How well do first-principles methods describe rock-salt KI?

Formation energy
- calculated, PBE0: -1.646 eV/atom
- calculated, revTPSS: -1.56 eV/atom
- calculated, HSE06+D3: -1.674 eV/atom
- calculated, PBE: -1.503 eV/atom
- calculated, rVV10: -1.519 eV/atom
- calculated, BEEF-vdW: -1.567 eV/atom
- calculated, PBEsol: -1.47 eV/atom
- calculated, HSEsol: -1.616 eV/atom
- calculated, vdW-DF3-opt2: -1.519 eV/atom
- calculated, B3LYP: -1.719 eV/atom
- calculated, LDA: -1.827 eV/atom
- calculated, r2SCAN: -1.71 eV/atom
- calculated, r2SCAN+rVV10: -1.694 eV/atom
- calculated, HSE06: -1.633 eV/atom
- experiment: -327.9 kJ/mol, or -1.699 eV/atom (formation enthalpy, 298 K)
- experiment: -327.65 kJ/mol, or -1.6979 eV/atom (formation enthalpy, 298 K)

Shear modulus
- calculated, r2SCAN0: 6.62 GPa
- calculated, revTPSS: 5.64 GPa
- calculated, rev-vdW-DF2: 6.78 GPa
- calculated, HSE06: 5.96 GPa
- calculated, r2SCAN: 6.65 GPa
- calculated, r2SCAN+rVV10: 7 GPa
- calculated, PBE0: 5.96 GPa
- calculated, LDA: 7.38 GPa
- calculated, vdW-DF2: 6.71 GPa
- calculated, BLYP: 5.3 GPa
- calculated, RPBE: 4.82 GPa
- calculated, B3LYP: 5.73 GPa
- calculated, PBEsol: 6.12 GPa
- calculated, PBE: 5.67 GPa
- experiment: 6.21 GPa
- experiment: 5.96 GPa (NaCl structure, polycrystal, 298 K, Voigt-Reuss-Hill average of single-crystal constants, from single-crystal elastic constants)

C11
- calculated, PBE+D3(BJ): 33.67 GPa
- calculated, r2SCAN: 30.56 GPa
- calculated, PBE0: 25.5 GPa
- calculated, vdW-DF2: 31.5 GPa
- calculated, PBEsol: 29.64 GPa
- calculated, PBE: 24.2 GPa
- calculated, optB88-vdW: 35.2 GPa
- calculated, vdW-DF3-opt2: 35.4 GPa
- calculated, TPSS: 21.33 GPa
- calculated, MS2: 29.5 GPa
- calculated, LDA: 40.52 GPa
- calculated, HSE06: 25.4 GPa
- calculated, BEEF-vdW: 27 GPa
- calculated, B3LYP: 22.1 GPa
- experiment: 26.7 GPa (single crystal, 293 K, ultrasonic)
- experiment: 27.6 GPa (295 K)
- experiment: 27 GPa (single crystal, 298 K)

Electronic dielectric constant
- calculated, revPBE: 2.62
- calculated, PBEsol: 2.949
- calculated, r2SCAN: 2.78
- calculated, r2SCAN, on the r2SCAN+rVV10 structure: 2.78
- calculated, HSEsol: 2.77
- calculated, HSE06: 2.67
- calculated, PBEsol+D3(BJ): 3.08
- calculated, PBE0: 2.67
- calculated, r2SCAN+rVV10 with independent particles and r2SCAN+rVV10's gap, on the r2SCAN+rVV10 structure: 3.08
- calculated, PBE+D3: 2.91
- calculated, r2SCAN, on the r2SCAN+D4 structure: 2.75
- calculated, PBE: 2.8
- calculated, LDA: 3.12
- calculated, r2SCAN0: 2.64
- experiment: 2.69 (NaCl structure, square of refractive index)
- experiment: 2.63 (rocksalt, long-wavelength electronic)

C44
- calculated, HSEsol: 3.7 GPa
- calculated, SevenNet-0 (machine-learned potential): 0.83 GPa
- calculated, BLYP: 4.1 GPa
- calculated, vdW-DF2: 3.9 GPa
- calculated, r2SCAN+D4: 3.9 GPa
- calculated, r2SCAN0: 4 GPa
- calculated, LAK: 4 GPa
- calculated, LDA: 3.55 GPa
- calculated, PBE0: 3.9 GPa
- calculated, HSE06: 3.9 GPa
- calculated, r2SCANh: 4 GPa
- calculated, PBEsol: 3.44 GPa
- calculated, r2SCAN: 3.9 GPa
- calculated, PBE: 3.75 GPa
- experiment: 3.7 GPa (295 K)

Longitudinal speed of sound
- calculated, vdW-DF-cx: 2.5 km/s
- calculated, BEEF-vdW: 2.62 km/s
- calculated, PET-OMAD-S (machine-learned potential): 2.464 km/s
- calculated, LDA: 2.732 km/s
- calculated, r2SCAN+rVV10: 2.71 km/s
- calculated, PBEsol: 2.524 km/s
- calculated, PBE: 2.475 km/s
- calculated, PBE+D3: 2.6 km/s
- calculated, RPBE: 2.34 km/s
- calculated, SCAN: 2.64 km/s
- calculated, rev-vdW-DF2: 2.63 km/s
- calculated, r2SCAN: 2.623 km/s
- calculated, TPSS: 2.376 km/s
- calculated, LAK: 2.8 km/s
- experiment: 2.496 km/s (NaCl structure, polycrystal, derived from elastic constants and density, VRH average)
- experiment: 2.62 km/s (at 298 K)
- experiment: 2.57 km/s (298 K)
- experiment: 2.623 km/s

Static dielectric constant
- calculated, r2SCAN+D4: 4.88
- calculated, PBE+D3: 5.14
- calculated, r2SCAN+rVV10: 4.69
- calculated, r2SCAN: 5
- calculated, PBE0: 5.52
- calculated, LDA: 5.05
- calculated, HSE06: 5.55
- calculated, r2SCAN+D3: 4.77
- calculated, PBEsol: 5.457
- calculated, B3LYP: 5.91
- calculated, HSEsol: 5.23
- calculated, PBE: 5.88
- calculated, revPBE+D3: 5.09
- calculated, PBEsol+D3(BJ): 4.927
- experiment: 4.94 (at 1 MHz)
- experiment: 5.1
- experiment: 5.09 (290 K)

Volume
- calculated, PBE+SOC: 45.9 Å³/atom
- calculated, PBE+D3(BJ): 42.94 Å³/atom
- calculated, r2SCAN: 44.6 Å³/atom
- calculated, SevenNet-0 (machine-learned potential): 46.65 Å³/atom
- calculated, revPBE: 50.5 Å³/atom
- calculated, HSE06: 45.64 Å³/atom
- calculated, PBE: 46.29 Å³/atom
- calculated, rev-vdW-DF2: 43.34 Å³/atom
- calculated, PBEsol: 43.13 Å³/atom
- calculated, MACE-MPA-0 (machine-learned potential): 46.05 Å³/atom
- calculated, BEEF-vdW: 47.5 Å³/atom
- calculated, RPBE: 50.3 Å³/atom
- calculated, PBEsol+D3(BJ): 39.94 Å³/atom
- calculated, LDA: 39.61 Å³/atom
- experiment: 44.09 Å³/atom (diffraction)
- experiment: 43.78 Å³/atom (diffraction)

Thermal expansion at 300 K
- calculated, LDA: 33.27 10⁻⁶/K
- calculated, PBE: 44.96 10⁻⁶/K
- calculated, PET-OMAD-S (machine-learned potential): 38.99 10⁻⁶/K
- calculated, PBEsol: 40.85 10⁻⁶/K
- experiment: 42.6 10⁻⁶/K (313 K)
- experiment: 40.3 10⁻⁶/K (300 K)

Debye temperature
- calculated, PBE+D3(BJ): 135 K
- calculated, optB88-vdW: 131 K
- calculated, PBE+D3: 126 K
- calculated, SCAN: 132 K
- calculated, PBE: 127.4 K
- calculated, r2SCAN: 136.8 K
- calculated, PBE0: 130 K
- calculated, MS2: 130 K
- calculated, r2SCAN0: 137 K
- calculated, HSE06: 130 K
- calculated, B3LYP: 129 K
- calculated, LDA: 142.1 K
- calculated, optB86b-vdW: 130 K
- calculated, PBEsol: 131 K
- experiment: 132 K (rocksalt, calorimetric, low-temperature limit)
- experiment: 131 K (NaCl structure, 298 K, from elastic constants)